Simulation summary

Task: estimate the PET-OMAD-S (machine-learned potential) result for zirconium(IV) nitride [R-3m].
Answer: volume 12.0 Å³ per atom
Experimentally, Zr3N4 (I-43d) has a volume of 10.94 Å³/atom (diffraction).

Task: estimate the HSE12s result for HfCr5Ga2 [P-4m2].
Answer: volume 13.1 Å³ per atom

Q: What does PET-OMat-S (machine-learned potential) give for CsKSe [P42/mmc]?
A: The volume is 45.9 Å³ per atom.

Q: What does r2SCAN meta-GGA give for Ge6SiC [P3m1]?
A: The volume is 19.7 Å³ per atom.